DFT results

| Crystal | Space group | Theory | Remark | Result | experiment |
|---|---|---|---|---|---|
| C14 Laves phase NbFe2 | P63/mmc | PW91 | - | density of states within about 0.4 eV of the Fermi energy 1.390 states/eV per atom; electron spin polarization in an energy window around E_F -5.24 %; maximum atom-resolved spin moment 1.342 Bohr magnetons | - |
| SnO2 | P42/nmc | SevenNet-0 (machine-learned potential) | - | cell volume per atom 12.0 Å^3/atom | SnO2 (P42/mnm): volume = 11.91 Å³/atom (diffraction) |
| rhombohedral ordered Mg0.5Cd0.5Sn0.5Ge0.5O3 | R3 | SevenNet-l3i5 (machine-learned potential) | - | C44 44.09 GPa; Poisson's ratio (Voigt–Reuss–Hill average) 0.306; longitudinal wave speed c_L in a polycrystal 5.969 km s⁻¹; S-wave velocity of the polycrystalline material 3.156 km s⁻¹; Debye temperature from elastic constants 462.8 K | - |
| cubic ScHfCo4 | F-43m | SevenNet-0 (machine-learned potential) | without LO-TO splitting | maximum zone-center phonon frequency (no LO-TO splitting) 313 cm-1 | - |